DFT results

According to DFT-r2SCAN, Ti2Zn3Si (titanium zinc silicide) (Pmma, no. 51) has a density of 6.10 g/cm³, an energy above competing phases of 103 meV/atom, a cohesive energy of 3.40 eV/atom and a states at Fermi level of 0.42 per eV per atom.
According to r²SCAN+rVV10, Zn3As2 (trizinc diarsenide) (Cmcm, no. 63) (spin-unpolarized) has a volume of 20.2 Å³/atom. As measured, Zn3As2 (Pn-3m) has a volume of 19.61 Å³/atom (diffraction).
At the r²SCAN+rVV10 level, VCu3P2 (vanadium copper phosphide) (Pmc2_1, no. 26) shows a density of 6.41 g/cm³, an energy above competing phases of 146 meV/atom, a cohesive energy of 4.29 eV/atom and a states at Fermi level of 0.28 per eV per atom.
According to DFT-r2SCAN, β-boric oxide has a volume of 7.5 Å³/atom. In experiments on B2O3 (P3121), the volume is 9.05 Å³/atom (diffraction).
According to DFT-r2SCAN, ordered In0.5Ga2.5N2 (P3m1, no. 156) has a density of 6.31 g/cm³, an energy above competing phases of 23 meV/atom, a cohesive energy of 4.07 eV/atom and a states at Fermi level of 0.08 per eV per atom.
At the DFT-r2SCAN level, Ba5Zr2P3 (barium zirconium phosphide) (P-6m2, no. 187) (remark: the magnetic order is undecided) shows a largest atomic moment of 0.26 μB, a magnetisation of 0.02 T, a size of the spin polarisation at Fermi level of 17 % and a lead of parallel spins over the best other order of 1 meV per magnetic atom.
At the r²SCAN+rVV10 level, ordered GeSe0.5S0.5 (P2_1/m, no. 11) shows a formation energy of -0.22 eV/atom.
At the r²SCAN+U+rVV10 level, VSbO4Se (P21) shows a formation energy of -1.75 eV/atom.
According to r²SCAN+U+rVV10, Bi2FePdO6 (bismuth iron palladium oxide) (Pm, no. 6) has a net magnetic moment of 0.00 μB/atom.
At the DFT-r2SCAN level, KLaSi (potassium lanthanum silicide) (Pnma, no. 62) shows a volume of 33.7 Å³/atom.
At the DFT-HSE06 level, MnInGaAlO6 (P3m1) shows a computed band gap of 2.18 eV.
According to DFT-r2SCAN, pyrochlore Ca2Ru2O7 has a density of 4.94 g/cm³, an energy above competing phases of 9 meV/atom and a cohesive energy of 5.31 eV/atom.
At the DFT-r2SCAN level, B6As (boron subarsenide) (Pmna, no. 53) shows a bulk modulus of 162 GPa. As measured, B6As (rhombohedral (icosahedral)) has a bulk modulus of 150 GPa (298 K, Vinet equation-of-state fit, up to 47 GPa, synchrotron X-ray diffraction).
At the DFT-PBEsol level, FePtSi2 (iron platinum silicide) (Pmc2_1, no. 26) shows a bulk modulus of 212 GPa.
According to DFT-r2SCAN, MnVO2 (manganese vanadium oxide) (R-3m, no. 166) has a bulk modulus of 173 GPa.
At the DFT-HSE06 level, Ba2Co3O6(O2) (I-42m, no. 121) shows a formation energy of -1.66 eV/atom.